Simulation summary

crystal & symmetry & case & method & result & expt. \\
\hline
HgSTe$_{4}$Zn$_{4}$ & I$\bar{4}$ & - & HSE06 & calculated minimum direct energy gap 1.728 eV & - \\
B$_{3}$N$_{2}$P & Imm2 & ε$_{biax}$ = +1.2% in the (100) plane & GW (G0W0@HSE06) & calculated minimum direct energy gap 1.841 eV & - \\
Ag$_{2}$S$_{3}$Sc$_{2}$Se & C2 & ε$_{biax}$ = +1% in the (001) plane & mBEEF & calculated minimum direct energy gap 2.398 eV & - \\
MgCO3 & P321 & -2% uniaxial strain along [0001] & mBJ & calculated minimum direct energy gap 7.481 eV & - \\
BaMg$_{2}$O$_{3}$ & Immm & - & rSCAN & calculated minimum direct energy gap 4.020 eV & - \\
Al2InGa2As5 & Cm & +1.2% biaxial strain in the (010) plane & HSE06 & calculated minimum direct energy gap 1.315 eV; E$_{strained}$ − E$_{unstrained}$ 3.215 meV per atom; average in-plane stress (tensile positive) 1.767 GPa & - \\
MoN2 & P63/mmc & - & r²SCAN & calculated minimum direct energy gap 1.311 eV & - \\
YCdInO4 & R3m & on the lattice of ScCdInO4 & SCAN0 & calculated minimum direct energy gap 3.815 eV & - \\
Al$_{5}$As$_{3}$Se$_{3}$ & Pmm2 & - & HSEsol & calculated minimum direct energy gap 2.039 eV & - \\
C$_{3}$H$_{12}$GaN & R3m & - & HSE06+D3 & calculated minimum direct energy gap 6.997 eV & - \\
O$_{2}$RbRh & R$\bar{3}$m & - & ωB97X & calculated minimum direct energy gap 9.099 eV & - \\
LiNbO3-type zinc metatitanate & - & ε$_{biax}$ = +1.5% in the (0001) plane & PBEsol & calculated minimum direct energy gap 2.961 eV & unstrained ZnTiO3 (R-3): band gap 3.1 eV \\
Na$_{6}$OSe$_{2}$ & P$\bar{3}$m1 & keeping the Na$_{6}$OTe$_{2}$ lattice & PBEsol & calculated minimum direct energy gap 1.050 eV & - \\
SiHF3 & Cmc21 & at 1.5 GPa & HSE06+D3 & calculated minimum direct energy gap 10.16 eV & - \\
Se$_{4}$SnY$_{2}$ & C2/m & - & PBEsol & calculated minimum direct energy gap 1.168 eV & - \\
CsTlHfF6 & P312 & - & HSE06 & calculated minimum direct energy gap 6.419 eV & - \\
AlAsInP & P3m1 & - & HSE06 & calculated minimum direct energy gap 2.033 eV & - \\
h-boron nitride & P6$_{3}$/mmc & - & HLE17 & calculated minimum direct energy gap 5.421 eV & BN (hexagonal (h-BN), P63/mmc): smallest direct gap 6.45 eV (film, doped, 300 K, photocurrent excitation spectroscopy) \\
CsCuK$_{4}$O$_{2}$Se & P4/mmm & uniaxial strain ε = +1.5% along [001] & HSE06 & calculated minimum direct energy gap 2.559 eV & - \\
CdMg$_{2}$S$_{2}$Se$_{4}$Zn$_{3}$ & P1 & ε$_{biax}$ = -3% in the (100) plane & EV93 & calculated minimum direct energy gap 2.473 eV & - \\
AgRhSe$_{2}$ & R3m & - & HSEsol & calculated minimum direct energy gap 1.280 eV & - \\
AsBiK$_{2}$Mg$_{2}$ & P4mm & - & HSE06 & calculated minimum direct energy gap 1.198 eV & - \\
In$_{3}$S$_{6}$Sc$_{2}$Y & C2/m & keeping the YSc$_{2}$In$_{3}$Se$_{6}$ lattice & HSE06 & calculated minimum direct energy gap 1.860 eV & - \\
HfO$_{6}$SiSn$_{2}$ & R3 & (0001) plane strained biaxially by -3%, remaining dimensions unchanged & sX-LDA & calculated minimum direct energy gap 3.557 eV; E$_{strained}$ − E$_{unstrained}$ 27.18 meV per atom; average in-plane stress (tensile positive) -10.11 GPa & - \\
LiNbO2 & P63/mmc & +2.4% biaxial strain in the (11-20) plane, other dimensions held & HSE06 & calculated minimum direct energy gap 2.209 eV & - \\
Ba4Se2BrCl3 & Cm & - & PBEsol+D3(BJ) & calculated minimum direct energy gap 3.159 eV & - \\
BaLi$_{2}$PSb & I4mm & keeping the Li$_{2}$BaAsP lattice & MS-PBEl & calculated minimum direct energy gap 0.308 eV & - \\
AlBiO$_{6}$Zn$_{2}$ & R3 & (11$\bar{2}$0) plane strained biaxially by -3%, remaining dimensions unchanged & LDA & calculated minimum direct energy gap 1.079 eV & - \\
AlGaInN$_{3}$ & P3m1 & ε$_{biax}$ = -3% in the (11$\bar{2}$0) plane & B1WC & calculated minimum direct energy gap 2.015 eV & - \\
BaK$_{2}$Mo$_{2}$O$_{8}$ & R$\bar{3}$m & uniaxial strain ε = -1% along [1$\bar{1}$00] & BEEF-vdW & calculated minimum direct energy gap 4.627 eV & - \\
B$_{2}$KO$_{6}$Sb & R$\bar{3}$ & - & DD-r²SCANH & calculated minimum direct energy gap 8.362 eV & - \\
calcium fluorotitanate & Fm$\bar{3}$m & - & HSE06 & calculated minimum direct energy gap 7.072 eV & - \\